Calculated properties

Calculations on C4H6N4O4 in #148 (under an applied pressure of 2 GPa) with HSE06+D3(BJ) yield a calculated direct band gap of 4.380 eV.
With DFT-HSE06, we obtain for stannite Cu2ZnSiS4 a volume per atom of 18.3 A^3/atom. As measured, Cu2ZnSiS4 (Pmn21) has a volume of 18.26 Å³/atom (296 K, diffraction).
With DFT (LDA), we obtain for AuCuFe2O4 in #187 (+1.2% (0001) biaxial strain) a total magnetic moment per atom of 0.95 μ_B/atom.
Calculations on C6Cl2N2S4 in P21/c (at 2 GPa) with GAM yield a hole effective mass m_h* harmonically averaged over directions of 2.309 m0.
Calculations on C4H6N4O3S2 in #2 (under an applied pressure of 6 GPa) with HSE06+D3(BJ) yield a calculated energy gap of 4.13 eV.
Calculations on Hf2TiGeO8 in Cmmm with vdW-DF yield a hole effective mass m_h* harmonically averaged over directions of 1.903 m0.
Calculations on Cu2SiSe3 in Cm (Cm order) with PET-OMat-S (machine-learned potential) yield an incompressibility of 57 GPa.
With DFT-HSE06, we obtain for AuPbBi in #156 a DOS within ~0.2 eV of E_F of 0.357 states/eV per atom and an average v_F of 10.10 10⁵ m/s.
Calculations on Ba2Li2STeF2 in P4mm with r2SCAN+rVV10 yield a strong optical absorption onset E_onset at 10 μm⁻¹ of 4.239 eV, a reflectance at 589 nm of 13.70 %, an optical constant n at 589 nm of 2.175, an imaginary part of the refractive index at 589 nm of 0.000, an optical constant n at 193 nm of 1.897 and an imaginary part of the refractive index at 193 nm of 1.509.
With vdW-DF2, we obtain for CsGa6 in Pm-3m a volume per atom of 36.7 A^3/atom.
Calculations on Ti5Pb4 in #139 with MACE-MPA-0 (machine-learned potential) yield a volume per atom of 20.3 A^3/atom.
Calculations on Sr2BiNbO6 in #12 with MACE-MPA-0 (machine-learned potential) yield a frequency of the lowest Γ-point optical mode (negative values denote imaginary frequencies) of -51.13 1/cm.
With PET-OMAD-S (machine-learned potential), we obtain for Pb2MgSn2S5 in R-3m an E_form of -0.67 eV per atom.
With HSE12s+SOC, we obtain for MoP in #194 a calculated energy gap of 0.00 eV. Measurements on MoP (P-6m2) find a band gap of 0 eV (a metal, no gap).
Calculations on K2CaH4 in #139 with MS-B86bl yield an effective mass of electrons of 0.94 m0.
Calculations on Ga4As3P in #215 with DFT-PBEsol yield a calculated direct band gap of 0.743 eV. Experiment gives Ga4As3P (alloy, F-43m) a band gap of 1.72 eV (film, photoluminescence).
With vdW-DF2, we obtain for PdAg3 in #194 an E_form of -0.06 eV per atom.
With DFT-HSE06, we obtain for FrK2AgAu2As2 in #12 an E_form of -0.51 eV per atom.
Calculations on AlBiS in Pnma with PET-OMat-S (machine-learned potential) yield an E_form of -0.52 eV per atom.
Calculations on Ag2Se in #224 with LDA+SOC yield an effective mass of electrons of 0.26 m0. Experimentally, Ag2Se (P212121) has an electron mass of 0.1 m_e (in equilibrium with selenium).
Calculations on TlAu2PO4 in #121 (fixed KAu2PO4 cell) with DFT-PBEsol yield a strong optical absorption onset E_onset at 10 μm⁻¹ of 1.859 eV, a reflectance at 589 nm of 28.33 %, an optical constant n at 589 nm of 3.005, an imaginary part of the refractive index at 589 nm of 0.855, an optical constant n at 193 nm of 2.084 and an imaginary part of the refractive index at 193 nm of 1.272.
Calculations on CuBS2 in #122 (-0.8% (100) biaxial strain) with DFT-r2SCAN yield a calculated direct band gap of 1.912 eV. As measured, CuBS2 (I-42d) has an optical gap of 3.61 eV (at an unstated temperature, by diffuse reflectance, on a powder).
Calculations on GeSe2 in #43 with DFT-HSE06 yield a calculated energy gap of 2.55 eV. When GeSe2 (amorphous) is measured, the optical gap is 2.2 eV (optical absorption).
Calculations on PbO2 in #141 (biaxially strained by +3% in the (100) plane, cell otherwise fixed) with HSEsol yield a total energy per atom referenced to zero strain of 24.20 meV per atom and a mean in-plane normal stress in the tension-positive convention of 7.791 GPa.
Calculations on Sr6Ga2O in #225 with DFT-PBEsol yield an E_form of -0.70 eV per atom.
With CHGNet 0.3.0 (machine-learned potential), we obtain for Pb2CuWO6 in #12 a volume per atom of 13.5 A^3/atom.
Calculations on rock-salt NpS (+2.4% (001) biaxial strain) with DFT (LDA) yield a total magnetic moment per atom of 1.91 μ_B/atom.
Calculations on pyrochlore In2Ge2O7 (uniaxial strain ε = +2.4% along [110]) with DFT-HSE06 yield a volume per atom of 10.5 A^3/atom. Experimentally, unstrained In2Ge2O7 (C2/m) has a volume of 12.54 Å³/atom (diffraction).
With r2SCAN+rVV10, we obtain for Hf2S3Te in #156 a volume per atom of 24.6 A^3/atom.
With DFT-HSE06, we obtain for TlCdSbBr6 in #149 a calculated direct band gap of 3.448 eV and a hole effective mass m_h* harmonically averaged over directions of 1.551 m0.
With PET-OMat-S (machine-learned potential), we obtain for Ti4NiCu3 in #25 a G_VRH of 61.13 GPa, an aggregate Young's modulus Y (VRH) of 158.9 GPa, a Poisson's ratio from the Hill-averaged bulk and shear moduli of 0.299, a polycrystalline longitudinal sound velocity of 5.740 km s⁻¹, a transverse sound velocity v_t of the polycrystalline aggregate of 3.072 km s⁻¹ and a θ_D from the mean sound velocity of 422.6 K.
With DFT-HSE06, we obtain for double perovskite Sr2AlTaO6 a calculated energy gap of 5.21 eV.